Computed values

compound  symmetry  system  theory  remark  result  lab value
O6PbSr2Ti  R3  using the Sr2ZrPbO6 cell parameters  HSE06  -  theoretical energy band gap 2.8 eV  -
NiPt5  P4/mmm  magnetic ordering: ferromagnetic  PBEsol  -  ΔH_f 0.0 eV/atom  -
MgRu4Ti3  R-3m  -  PBEsol  without LO-TO splitting  top zone-centre optical mode 344 cm^-1  -
HfZr2VTe8  C2/m  -  r2SCAN+rVV10  -  mass density 6.687 g/cc; average nearest-neighbor distance 2.847 Å; length of lattice vector a 27.51 Å; lattice parameter b 3.913 Å; lattice constant c 6.823 Å; cell angle beta (conventional cell) 104.3 deg  -
ordered PbHgS1.5Te0.5  Pmmm  using the Cd2Hg2S3Te cell parameters  r2SCAN  -  mean density of states in a window of roughly ±0.2 eV centred on E_F 0.237 states/eV per atom  -
ordered BeGeP0.5Sb0.5As  P1  P1 ordering, 67% unlike pairs  MACE-MPA-0 (machine-learned potential)  doubtful: a label or description may not fit the structure that was computed  relative energy vs. C2 ordering 0.000 meV/atom  -
Co4FePd  P3m1  -  PBEsol  -  net magnetization 1.6 μ_B/atom  -
MoP2Ti  P6_3/mmc  -  LDA  -  ΔH_f -1.0 eV/atom  -
As4BeCuSn2  I-4  -  r2SCAN  -  ΔH_f -0.1 eV/atom  -
CrCs2H6Li  P-3m1  (10-10)-layered antiferromagnetic order  SOGGA  -  largest atomic spin magnetic moment 2.857 μ_B; ΔE vs. ferromagnetic start -0.34 meV per Cr atom  -
As4HfPd4Zr2  Pm  -  PBEsol  -  R(589 nm) 51.76 %; n(589 nm) 3.705; extinction coefficient κ (λ = 589 nm) 2.930; n(193 nm) 1.910; extinction coefficient κ (λ = 193 nm) 1.997  -
As2Cu3Na3S6Se2  P1  using the Na3Cu3P2Se2S6 cell parameters  PBEsol  -  average nearest-neighbor distance 2.312 Å; average As-site bond length (4 nearest neighbors) 2.243 Å  -
IrTa2  I4/mmm  -  PBEsol  -  cell volume per atom 17 Å³/atom  -
indium vanadate-V  -  (100) in-plane biaxial strain of +1%  CHGNet 0.3.0 (machine-learned potential)  -  cell volume per atom 12 Å³/atom  unstrained InVO4 (Cmcm): volume 13.53 Å³/atom (diffraction)
Ag2BaS2SeTeTi  P1  -  HSE06  doubtful: it includes the strain energy of another functional's geometry  ΔH_f -1.1 eV/atom  -
AlIn2Se4  I-4  (001) in-plane biaxial strain of -0.75%  r2SCAN  -  length of lattice vector a 6.090 Å; lattice constant c 11.04 Å; mass density 4.645 g/cc; average nearest-neighbor distance 2.488 Å; shortest bond length from In to its first coordination sphere 2.609 Å; maximum first-shell In–neighbour separation r_max 2.820 Å  -
AlInMn2N  P4/mmm  -  PBEsol+DMFT  -  theoretical energy band gap 0.0 eV  -
Ni3PtV2  P4/mmm  using the V2FeNi3 cell parameters  HSE06  -  theoretical energy band gap 0.0 eV  -
Cu5PdV2  P-4m2  -  SevenNet-l3i5 (machine-learned potential)  -  incompressibility 143 GPa  -
ordered In0.5Al0.5S0.25Te0.75  P3m1  -  r2SCAN+D3(BJ)  -  electron effective mass 0.20 m_e  -
CB4Cl6O  R3m  +1.5% shear strain between [11-20] and [0001]  PET-OMAD-S+D3(BJ) (machine-learned potential)  -  strain energy per atom -0.033 meV/atom; shear stress σ_s 0.022 GPa  -
Sn2Mn3S3Se2  R3m  on the lattice of Sn2Cd3S3Se2  PBEsol  -  net magnetization 1.5 μ_B/atom  -
C4H5BrN2O  P-1  ε_biax = -3% in the (001) plane, all other strains zero  r2SCAN+D3(BJ)  -  theoretical E_g (direct) 4.061 eV  -
Ni3Sn  I4/mmm  -  LDA  -  mean density of states in a window of roughly ±0.2 eV centred on E_F 0.623 states/eV per atom; Fermi velocity averaged over the Fermi surface 4.074 10⁵ m/s  -
GeHfPt  Pnma  -  MACE-MPA-0 (machine-learned potential)  -  cell volume per atom 17 Å³/atom  -
LaNbO6Pb2  C2/m  -  HSE06  -  theoretical energy band gap 3.1 eV  -
As2MgO6  P-42_1m  -  r2SCAN  -  orientationally averaged effective hole mass (harmonic average) 2.351 m_e; arithmetic mean of the Voigt and Reuss shear moduli 93.17 GPa; isotropic Young's modulus in the Voigt–Reuss–Hill (VRH) scheme 237.4 GPa; elastic constant C13 125.8 GPa; elastic constant C33 407.0 GPa  -
C2Cr2N3Ti3  I4mm  under 12 GPa pressure  LDA  -  net magnetization 0.3 μ_B/atom  -
Ca2MoN4Sr  Pmn2_1  -  PBEsol  -  electron effective mass 0.92 m_e  -
cobalt digermanide (CoGe2)  I4/mmm  -  RPA@r2SCAN  -  relative total energy (I4/mcm phase taken as zero) 325.3 meV/atom  -
Cd5HgS3Se2Te  Cm  -  B1WC  -  theoretical energy band gap 1.0 eV  -
SrTe6Zn5  C2/m  -  AM05  doubtful: it includes the strain energy of another functional's geometry  ΔH_f -0.3 eV/atom  -